Simulation summary

- ZrWSn₂Se₄S₄ in C2/m, #12, under biaxial strain of +0.75% in the (100) plane: r2SCAN meta-GGA total energy per atom referenced to zero strain 0.514 meV per atom, average in-plane normal stress (+ tensile, − compressive) 0.542 GPa
- SnGeSi₂O₈ in P1, #1: rigid-ion Morse (force field) average volume per atom 18.0 A^3/atom
- CsReN₂F₂ in C2/c, #15, ε_[100] = +1%, uniaxial: DFT (PBEsol) total energy per atom referenced to zero strain 0.110 meV per atom, uniaxial stress (tension positive) 0.404 GPa
- Cd₂I₃Cl in R-3m, #166, under biaxial strain of +0.8% in the (0001) plane: PBE+D3(BJ) total energy per atom referenced to zero strain 0.526 meV per atom, average in-plane normal stress (+ tensile, − compressive) 0.410 GPa
- GeWS₂Te₂ in P3m1, #156: DFT (PBE) density of electronic states g(E) within roughly 0.2 eV on either side of the Fermi level 0.554 states/eV per atom
- Ba2CuTeO6 in I4/mmm: DFT (PBE) largest local magnetic moment (spin contribution) 0.763 μ_B
- In2O3 in Pbca: SevenNet-0 (machine-learned potential) E_form -1.59 eV atom⁻¹ [expt.: In2O3 (Ia-3): formation enthalpy = -930.9 kJ/mol (298 K)]
- AgIn in Pm, +0.8% biaxial strain in the (001) plane: r2SCAN meta-GGA length of lattice vector a 5.518 Å, b-axis length 4.734 Å, lattice constant c 8.333 Å, density ρ 8.784 g/cm³, mean NN distance 2.896 Å, minimum first-shell distance around In 2.875 Å
- MnFeCo3Ni3 in R-3m, +1.5% biaxial strain in the (0001) plane: MEAM (force field) total energy per atom referenced to zero strain 5.031 meV per atom, average in-plane normal stress (+ tensile, − compressive) 4.625 GPa
- Ga₂AlAs₃ in I-4m2, #119: GFN1-xTB (tight binding) θD from the mean sound velocity 290.4 K
- magnesium germanium nitride in P3m1, #156: HSE06 hybrid DFT computed band gap 1.27 eV [expt.: MgGeN2 (Pna21): band gap = 4.28 eV (film, optical transmittance)]
- iron monoaluminide in Pm-3m, #221, (001) biaxial strain, ε∥ = +2.4%, ε⊥ = 0: DFT (PBEsol) computed band gap 0.00 eV [expt.: unstrained FeAl (Pm-3m): band gap = 0 eV (metallic, no gap)]
- CoIn₃ in P4₂/mnm, #136, (001) biaxial strain, ε∥ = +1.5%, ε⊥ = 0: DFT (PBEsol) computed band gap 0.00 eV
- CrFePtNi in P4mm, #99, same cell size and shape as MoFePtNi: DFT (PBE) net magnetization 0.97 μB/atom
- MgAgAs-type LuNiSb, (111) biaxial strain, ε∥ = +3.6%, ε⊥ = 0: DFT-LDA total energy per atom referenced to zero strain 36.35 meV per atom, average in-plane normal stress (+ tensile, − compressive) 8.394 GPa
- SiSn in P6₃mc, #186: r2SCAN meta-GGA (remark: doubtful: it includes the strain energy of another functional's geometry) E_form 0.17 eV atom⁻¹